DFT results

Q: What does DFT (r2SCAN) give for Cs3SO4H (space group P-43m)?
A: The volume is 23.8 Å³ per atom.

Q: What does DFT-LDA give for Zr2Ag3 (space group I4/mmm)?
A: The volume is 18.2 Å³ per atom.

Task: estimate the DFT-LDA result for scandium monoantimonide (space group P63/mmc) (at p = 0.5 GPa).
Answer: volume 24.2 Å³ per atom
Experiment gives ScSb (Fm-3m) at ambient pressure a volume of 24.87 Å³/atom (diffraction).

Task: estimate the DFT (r2SCAN) result for TiSi3O8 (space group Cmmm).
Answer: volume 8.4 Å³ per atom

Q: What does BEEF-vdW give for TiAuAl (space group Immm)?
A: The volume is 16.6 Å³ per atom.

Task: estimate the DFT-LDA result for Sc3Sb2 (space group R-3m).
Answer: volume 24.1 Å³ per atom

Task: estimate the HSE06+D3 result for Bi2OS2 (space group P4/nmm) (under biaxial strain of -1.5% in the (110) plane).
Answer: volume 21.0 Å³ per atom

Q: What does hybrid DFT (HSE06) give for molybdenum monocarbide (space group Cmcm) (at p = 4 GPa)?
A: The volume is 10.7 Å³ per atom.